Calculated properties

GeBi2Te4 (R3m) / optB88-vdW / volume: 34.7 Å³ per atom [expt.: GeBi2Te4 (R-3m): volume = 29.61 Å³/atom (diffraction)]